Crystal	Space group	Method	Result	lab value
CsCdMoF6	Imma	r2SCAN+U	Weiss temperature -3.1 K	-
triclinic K3Gd(C2O4)3·3H2O	P-1	r2SCAN+rVV10	elastic modulus c44 15.8 GPa; elastic modulus c55 16.6 GPa; elastic modulus c66 21.2 GPa; elastic modulus c14 4.5 GPa; elastic modulus c15 6.8 GPa; elastic modulus c16 -1.1 GPa	-
tetragonal InV2	I4/mmm	r2SCAN	relative change in magnetic moment per unit volumetric strain, (dM/M)/(dV/V) 5.88; K 84.8 GPa	-
monoclinic SnVNi2	C2/m	r2SCAN	cell volume per atom 13.6 Å3/atom	SnVNi2 (Fm-3m): volume = 13.74 Å³/atom (diffraction)